Compound  Space group  lab value  Method  Remark  Result
Ra3CoScO6  #7  -  r²SCAN  -  highest magnetic moment on any atom 2.53 μB; magnetic polarization J 0.00 T; magnetic energy difference ΔE = E_other − E_FM (lowest-energy other order) -129 meV per magnetic atom
Sc2Sb  #129  -  r²SCAN+rVV10  the magnetic order is undecided  highest magnetic moment on any atom 0.31 μB; magnetic polarization J 0.07 T; unsigned degree of spin polarisation at E_F 11 %; magnetic energy difference ΔE = E_other − E_FM (lowest-energy other order) 2 meV per magnetic atom
NpPt2Si2  #129  -  r²SCAN  the magnetic order is undecided  highest magnetic moment on any atom 3.71 μB; magnetic polarization J 0.00 T; unsigned degree of spin polarisation at E_F 0.0 %; magnetic energy difference ΔE = E_other − E_FM (lowest-energy other order) -1 meV per magnetic atom
YZrSb  #139  -  r²SCAN+rVV10  -  highest magnetic moment on any atom 0.08 μB; magnetic polarization J 0.05 T; unsigned degree of spin polarisation at E_F 21 %; magnetic energy difference ΔE = E_other − E_FM (lowest-energy other order) 3 meV per magnetic atom
Gd5Pt2Sb  #140  -  r²SCAN  -  highest magnetic moment on any atom 7.27 μB; magnetic polarization J 2.12 T; unsigned degree of spin polarisation at E_F 30 %; magnetic energy difference ΔE = E_other − E_FM (lowest-energy other order) 8 meV per magnetic atom
GdPd  Cmcm  saturation magnetisation = 2.02 T (CrB type, polycrystal, 3.95 K, vibrating sample magnetometer)  r²SCAN  the magnetic order is undecided  highest magnetic moment on any atom 7.13 μB; magnetic polarization J 1.89 T; unsigned degree of spin polarisation at E_F 2 %; magnetic energy difference ΔE = E_other − E_FM (lowest-energy other order) 3 meV per magnetic atom
La3CuGaS7  P63  -  r²SCANh  -  highest magnetic moment on any atom 0.05 μB; magnetic polarization J 0.01 T
Ni2Np3B2N3  #139  -  r²SCAN  -  highest magnetic moment on any atom 3.04 μB; magnetic polarization J 1.04 T; unsigned degree of spin polarisation at E_F 25 %; magnetic energy difference ΔE = E_other − E_FM (lowest-energy other order) 14 meV per magnetic atom
RbCoO2  #122  -  r²SCAN+U  -  highest magnetic moment on any atom 2.73 μB; magnetic polarization J 0.00 T
Ti5Ga3  #193  -  r²SCAN  -  highest magnetic moment on any atom 0.47 μB; magnetic polarization J 0.16 T; unsigned degree of spin polarisation at E_F 44 %; magnetic energy difference ΔE = E_other − E_FM (lowest-energy other order) 8 meV per magnetic atom
La3Sc2Ge3  #123  -  r²SCAN  the magnetic order is undecided  highest magnetic moment on any atom 0.19 μB; magnetic polarization J 0.04 T; unsigned degree of spin polarisation at E_F 47 %; magnetic energy difference ΔE = E_other − E_FM (lowest-energy other order) 1 meV per magnetic atom
GdYCu4  #44  -  r²SCAN  -  highest magnetic moment on any atom 7.12 μB; magnetic polarization J 0.81 T; unsigned degree of spin polarisation at E_F 4 %
ScMg2  #164  -  GGA-PBE  -  highest magnetic moment on any atom 0.24 μB; magnetic polarization J 0.06 T; unsigned degree of spin polarisation at E_F 26 %; magnetic energy difference ΔE = E_other − E_FM (lowest-energy other order) 1 meV per magnetic atom
LaY2Pt  #62  -  r²SCAN  -  highest magnetic moment on any atom 0.08 μB; magnetic polarization J 0.08 T; unsigned degree of spin polarisation at E_F 26 %
ErMn2Ge2  #139  ordered moment = 6.81 μB (polycrystal, for Er, 1.8 K, neutron powder diffraction)  r²SCAN  4f moments left out  highest magnetic moment on any atom 3.49 μB; magnetic polarization J 0.00 T; unsigned degree of spin polarisation at E_F 0.0 %; magnetic energy difference ΔE = E_other − E_FM (lowest-energy other order) -43 meV per magnetic atom
FeCoP4  #10  -  r²SCAN  the magnetic order is undecided  highest magnetic moment on any atom 0.58 μB; magnetic polarization J 0.15 T; unsigned degree of spin polarisation at E_F 81 %; magnetic energy difference ΔE = E_other − E_FM (lowest-energy other order) 0.0 meV per magnetic atom